First-principles data

CsPbCO3F (P-6m2); PBEsol+SOC; lowest optical phonon at the zone centre (negative if imaginary): -83.92 cm⁻¹
V₃Se (Pm3̄n, #223); HSE06 hybrid DFT (remark: without LO-TO splitting); highest zone-center phonon frequency: 296 cm⁻¹
La3Te2S (P-3m1), at 2 GPa; DFT (PBEsol); resistivity from phonons at 300 K (in the basal plane): 33.43 μΩ cm; resistivity from phonons at 300 K (along c): 28.40 μΩ cm; electron-phonon coupling constant λ: 0.361; electrons' mean free path at 300 K: 5.763 nm
ZrIrCu (Cmcm, #63); OFR2; density of states within about 0.2 eV of the Fermi level: 0.569 states/eV per atom
In₄NSb₂As (Pm, #6); r2SCAN+D3(BJ)-ATM+SOC; volume: 27 Å³ per atom
Hg₄Zn₃Se₂Te₅ (R3m, #160), +2.4% equibiaxial strain in (112̄0), other strain components zero; DFT (PBEsol); lowest optical phonon at the zone centre (negative if imaginary): 16.04 cm⁻¹
Pb₂BiInS₅ (Cmc2₁, #36), with the lattice vectors of Ba₂BiInS₅; CAM-B3LYP; calculated band gap: 4.9 eV
In2AlGaAs2Sb2 (Pm), -1.5% biaxial strain in the (001) plane; QSGW; calculated smallest direct gap: 0.692 eV
MgNi₂Ga (P4/mmm, #123), with the lattice vectors of MgPt₂Ga; r2SCAN meta-GGA; net magnetic moment: 0.0 μB per atom
LaInO₃ (P6₃/mmc, #194), under 4 GPa pressure; r2SCAN meta-GGA; calculated band gap: 2.8 eV
AgB (I4/mmm, #139); HSE06 hybrid DFT (remark: without LO-TO splitting); highest zone-center phonon frequency: 1003 cm⁻¹
SrZnO₂ (P3₁21, #152); HISS; bulk modulus: 108 GPa
ZnO (F-43m); CHGNet 0.3.0 (machine-learned potential); volume: 12 Å³ per atom [experimental value: ZnO (P63mc): volume 11.90 Å³/atom (298 K, diffraction)]
TaPt (P4/nmm, #129), (100)-plane biaxial strain: -3%; EAM (force field); volume: 17 Å³ per atom
ZrPdSn (F-43m); DFT (PBEsol); Poisson's ratio (Hill average): 0.299; longitudinal speed of sound in a polycrystal: 5.074 km/s; transverse speed of sound in a polycrystal: 2.719 km/s; elastic Debye temperature: 328.1 K
V2RuNiSn2 (I-42d), on the lattice of Ta2RuNiSn2; r2SCAN meta-GGA; mean distance to the nearest neighbour: 2.572 Å; mean distance from the V site to its 4 nearest neighbours: 2.629 Å
TaAu (P4/nmm, #129); r2SCAN meta-GGA; density of states within about 0.2 eV of the Fermi level: 1.007 states/eV per atom; mean Fermi velocity: 3.032 10⁵ m/s
GaH₃ (Immm, #71); RPA@r2SCAN; formation energy: 0.4 eV per atom
YHfPtPd (F4̄3m, #216); vdW-DF2; volume: 21 Å³ per atom
ordered Mg₀.₅Zn₀.₅S₀.₅Se₀.₅ (R3m, #160), under 0.5 GPa pressure; mTASK; calculated band gap: 3.5 eV
BeZn₄S₅ (R3m, #160); r2SCAN meta-GGA; lowest optical phonon at the zone centre (negative if imaginary): 52.71 cm⁻¹; mean lattice thermal conductivity at 300 K: 17.84 W/(m K); lattice thermal conductivity across the c axis at 300 K: 19.27 W/(m K); mean lattice thermal conductivity at 300 K with a single isotope of each element: 19.16 W/(m K)
ordered AlSe₀.₅S₀.₅ (P2/m, #10); BLYP+D3(BJ); volume: 23 Å³ per atom
Al₃BP₃As (Pmm2, #25), +1% equibiaxial strain in (001), other strain components zero; r2SCAN meta-GGA; mean distance to the nearest neighbour: 2.222 Å; shortest distance from B to its first shell of neighbours: 2.025 Å; longest distance from B to its first shell of neighbours: 2.171 Å
NaAu₂Cl₃ (I4/mmm, #139); DFT (PBEsol); volume: 23 Å³ per atom
TiMoSe₂Te₂ (P6̄m2, #187); DFT-LDA; density of states within about 0.2 eV of the Fermi level: 0.439 states/eV per atom
Cs2TlCl3 (Immm); r2SCAN meta-GGA; volume: 39 Å³ per atom
ordered AgIn₀.₅Ga₀.₅Se₂ (I4̄2m, #121); r2SCAN meta-GGA; formation energy: -0.5 eV per atom
zinc-blende AlP, +2% [110] uniaxial strain; HSE06 hybrid DFT; calculated band gap: 2.2 eV [experimental value: unstrained AlP (F-43m): band gap 2.5 eV]
ordered Ge₀.₅Si₀.₅O₂ (P222₁, #17); DFT (PBEsol); bulk modulus: 27 GPa
WIr₂Ni (I4/mmm, #139); SevenNet-0 (machine-learned potential); volume: 14 Å³ per atom
HfTaAl (Ima2, #46); HSE06 hybrid DFT; volume: 19 Å³ per atom
HfGeSe₄ (I4₁/a, #88), uniaxial strain ∥ [100]: +2.4%, transverse dimensions constant; DFT (PBEsol) (remark: without LO-TO splitting); highest zone-center phonon frequency: 235 cm⁻¹